Calculated properties

Task: estimate the HSE06 result for MgSO4 (magnesium sulfate) (#63) (at a pressure of 5 GPa).
Answer: theoretical VBM–CBM gap 8.14 eV

Q: What does LAK give for AlBN2 (#115) (at a pressure of 2.5 GPa)?
A: The average volume per atom is 8.1 Å³ per atom.

Q: What does r2SCAN give for Ca2SeF2 (I4/mmm)?
A: The average volume per atom is 17.5 Å³ per atom.

Task: estimate the MACE-MPA-0 (machine-learned potential) result for YGa4AlAs6 (#156).
Answer: modulus of rigidity (Hill average) 11.77 GPa, aggregate Young's modulus Y (VRH) 33.17 GPa, C11 93.78 GPa, C12 43.41 GPa, C13 36.71 GPa and C33 134.4 GPa

Task: estimate the r2SCAN+D3(BJ) result for HfSeH2 (#166) ((0001) in-plane biaxial strain of -2%).
Answer: lowest optical-branch frequency at the BZ center (negative for an imaginary mode) 48.02 cm^-1

Task: estimate the PBEsol result for delafossite PdCoO2 (applied [11-20]–[1-100] shear of +2.4%).
Answer: mean density of states in a window of roughly ±0.2 eV centred on EF 0.191 states/eV per atom, mean Fermi speed 4.460 10⁵ m/s, direction-averaged Drude plasma frequency 3.562 eV, direction-averaged resistivity scaling figure of merit (ρ0λ) 22.56 10⁻¹⁶ Ω m², strain energy Es 1.595 meV/atom and shear stress 2.207 GPa
In the lab, unstrained PdCoO2 (R-3m) shows a plasma energy of 4.09 eV (single crystal, in the basal plane, Drude fit to the optical conductivity).

Q: What does PBEsol give for SnSi2Ge2O9 (C2)?
A: The ε(0) is 18.2.

Task: estimate the PBEsol+DMFT result for ZrVNi2Ge4 (P4mm).
Answer: maximum dynamically screened moment of a d shell in the paramagnetic state 0.507 Bohr magnetons, maximum equal-time d-shell moment 1.983 Bohr magnetons and ratio of the quasiparticle effective mass to the band mass 1.369

Task: estimate the HSE06+D3(BJ) result for TiSnS3Se (Pm) (at 4 GPa).
Answer: average volume per atom 19.2 Å³ per atom

Task: estimate the PBEsol result for Ti4S3O3 (#5).
Answer: K0 108 GPa

Task: estimate the MS1 result for YCoBN (#129).
Answer: mean density of states in a window of roughly ±0.2 eV centred on EF 0.217 states/eV per atom

Q: What does LDA give for Pb4SnSe2Te3 (#160) (remark: doubtful: it includes the strain energy of another functional's geometry)?
A: The ΔHf is -0.41 eV per atom.

Q: What does r2SCAN+D3(BJ)-ATM give for Li4Zn4AsP3 (#8) (remark: doubtful)?
A: The electron band mass is 0.22 m_e.

Task: estimate the PBEsol result for KNa2Sb (#225).
Answer: lowest optical-branch frequency at the BZ center (negative for an imaginary mode) 91.83 cm^-1, mean κ_lat (T = 300 K) 1.175 W/mK and directionally averaged lattice thermal conductivity at 300 K without isotope scattering 1.176 W/mK

Q: What does PBEsol give for CsZnSb (#194) (remark: doubtful)?
A: The lattice thermal conductivity in the c direction at 300 K is 1.006 W/mK.

Task: estimate the PET-OMAD-S (machine-learned potential) result for PbSi5C2 (#38) (remark: without LO-TO splitting).
Answer: highest phonon wavenumber at q = 0 (without LO–TO splitting) 749 cm^-1

Q: What does r2SCAN+D3(BJ) give for Au4Se4Br3Cl (P1)?
A: The mass density is 7.004 g/cm3, the avg. NN distance rNN is 2.406 Å, the unit cell dimension a is 6.063 Å, the lattice parameter b is 7.370 Å, the c-axis length is 7.764 Å and the mean nearest-neighbour distance of Cl is 2.324 Å.

Q: What does HSE06 give for In3Al2P4Sb (#44) (+1.6% strain along the [100] axis, no transverse cell relaxation) (remark: without LO-TO splitting)?
A: The highest phonon wavenumber at q = 0 (without LO–TO splitting) is 408 cm^-1.

Q: What does mBJ give for AgAlSe2 (silver aluminum selenide) (#84)?
A: The theoretical lowest direct band-gap energy E_dir is 3.316 eV.
When AgAlSe2 (chalcopyrite, I-42d) is measured, the band gap is 2.55 eV.

Task: estimate the PBEsol result for LaNiAs (#109).
Answer: lowest optical-branch frequency at the BZ center (negative for an imaginary mode) 75.89 cm^-1

Q: What does DSH give for LiIrS2 (#156)?
A: The theoretical lowest direct band-gap energy E_dir is 2.766 eV.

Task: estimate the LDA result for Sn7PbO12 (#1) (remark: doubtful: it includes the strain energy of another functional's geometry).
Answer: ΔHf -1.48 eV per atom

Task: estimate the HSE06 result for CrAu4 (I4/m) (remark: not the ground state).
Answer: average volume per atom 17.3 Å³ per atom

Task: estimate the PBEsol result for MgSc2SnN4 (I-42m).
Answer: lowest optical-branch frequency at the BZ center (negative for an imaginary mode) 184.8 cm^-1, average electronic part of the relative permittivity 6.216, zero-frequency electronic refractive index (directional average) 2.493 and birefringence (ne − no) 0.010

Task: estimate the PET-MAD-S 1.6+D3(BJ) (machine-learned potential) result for Rb2PbZnF6 (#225).
Answer: polycrystalline longitudinal sound velocity 4.061 km s⁻¹, shear sound speed (polycrystalline) 1.981 km s⁻¹ and Debye temperature from elastic constants 256.8 K

Task: estimate the BEEF-vdW result for TaMn4Ru (#216).
Answer: Poisson's ratio from the Hill-averaged bulk and shear moduli 0.300, polycrystalline longitudinal sound velocity 6.249 km s⁻¹, shear sound speed (polycrystalline) 3.342 km s⁻¹ and Debye temperature from elastic constants 479.1 K

Task: estimate the LDA result for TiCuGa2 (#123).
Answer: average volume per atom 13.6 Å³ per atom

Q: What does PET-OMat-S (machine-learned potential) give for CuHfSn (#186)?
A: The ΔHf is -0.26 eV per atom.

Task: estimate the MACE-MPA-0 (machine-learned potential) result for ScTaP2 (R-3m).
Answer: K0 121 GPa

Task: estimate the LDA result for Ca2MgNBi (#123).
Answer: modulus of rigidity (Hill average) 56.52 GPa, aggregate Young's modulus Y (VRH) 133.7 GPa, C11 144.3 GPa, C12 18.90 GPa, C13 42.36 GPa and C33 138.2 GPa

Q: What does r2SCAN give for TaRhPb (#216)?
A: The theoretical VBM–CBM gap is 1.22 eV.

Task: estimate the PBEsol result for Sc6InN7 (#148).
Answer: ε(0) 45.9